Calculated properties

| crystal | symmetry | system | experiment | theory | V/N [Å3/atom] |
|---|---|---|---|---|---|
| CaMnAl | Imma | - | - | DFT-r2SCAN | 21.2 |
| Ra₃Dy₄O₉ | P6̄2c | spin polarization neglected | - | DFT-r2SCAN | 18.0 |
| beta-BaZn2As2 | I4/mmm | - | BaZn2As2 (Pnma): volume = 23.19 Å³/atom (diffraction) | r²SCANh | 23.1 |
| PtO₂ | P3̄1m | spin polarization neglected | - | r²SCAN+rVV10 | 10.6 |
| antifluorite Na₂Te | - | - | volume = 32.60 Å³/atom (diffraction) | DFT-PBE | 32.9 |
| CsHgSF | P1̄ | - | - | DFT-HSE06 | 33.3 |
| CuZnGaSe₃ | Cm | - | - | r²SCANh | 22.1 |
| Li₄BN₂H | Immm | spin polarization neglected | - | DFT-r2SCAN | 9.3 |
| Li3MnCl5 | P2/m | - | - | r²SCAN+U | 20.2 |
| Mn2FeMoO6 | P1 | - | - | r²SCAN+U | 11.2 |
| Mn2FeSi | F-43m | - | - | DFT-PBE | 10.9 |
| SrAgTeF | P4/nmm | - | - | r²SCANh | 22.7 |